Within r²SCAN+SOC, a neutral vacancy on the As sublattice in MgRh<sub>6</sub>SiAs<sub>3</sub> in P-6m2, #187 (33-atom cell) is found to have an electronic DOS in a window of about ±0.4 eV centered on the Fermi energy of 0.464 states/eV per atom. The (110) surface of ScZrZn2 in Fm-3m (4.7 Å film) was studied in r²SCAN+SOC, where its surface formation energy equals 1.46 J/m². A neutral vacancy on the As sublattice in ordered Ba<sub>2</sub>AuAs<sub>0.5</sub>P<sub>0.5</sub> in P2/m, #10 (32-atom cell) was studied in PBEsol, where its computed electronic gap between occupied and empty levels equals 0.000 eV. A Cu dopant on a Ni site in half-Heusler TiNiSb (1 in 8) was studied in LDA, where its electronic DOS in a window of about ±0.4 eV centered on the Fermi energy equals 1.317 states/eV per atom. Within r2SCAN, ordered Sc<sub>2</sub>Ni<sub>3</sub>Sn<sub>0.5</sub>Ge<sub>1.5</sub> in Pm, #6 is found to have an E<sub>form</sub> of -0.64 eV/atom. ordered Cs<sub>0.5</sub>Rb<sub>0.5</sub>CdSb<sub>0.5</sub>As<sub>0.5</sub> in Imm2, #44 was studied in r2SCAN, where its computed E<sub>g</sub> equals 0.17 eV. Experimentally, Cu3Nb2O8 (P-1) has a band gap of 2.5 eV (film, 145 nm, 295 K, UV-vis absorption edge). Within HSE12s, Ga substituting for Nb in Cu3Nb2O8 in P-1 (1 in 4) (remark: not the ground state) is found to have a computed largest spacing between adjacent energy levels near the Fermi level of 2.691 eV, a computed electronic gap between occupied and empty levels of 2.691 eV, a total spin moment per cell of 4 Bohr magnetons and a highest spin magnetic moment among all atomic sites of 0.829 Bohr magnetons. The (110) surface of WCo3Al2 in P4/mmm (3.9 Å film) was studied in PBEsol, where its electronic DOS in a window of about ±0.2 eV centered on the Fermi energy equals 1.060 states/eV per atom, its spin polarisation near the Fermi level equals -23.23 % and its highest spin magnetic moment among all atomic sites equals 1.163 Bohr magnetons. Mg<sub>14</sub>CuBi in P-6m2, #187 was studied in r2SCAN, where its lattice parameter a equals 6.310 Å and its unit-cell parameter c equals 10.19 Å. Within PBEsol, Ta substituting for W in WZn6 in Fm-3m (1 in 4) is found to have an energy of substitution of 0.26 eV. The (100) facet of ordered In<sub>0.5</sub>Ga<sub>0.5</sub>P<sub>0.5</sub>As<sub>0.5</sub> in Pmm2, #25 (10.1 Å film) was studied in HSE06, where its computed E<sub>g</sub> (direct) equals 1.632 eV. Mg<sub>5</sub>Zr<sub>2</sub>Ta<sub>2</sub> in Immm, #71 was studied in HSEsol, where its atomic volume equals 21.0 Å3/atom.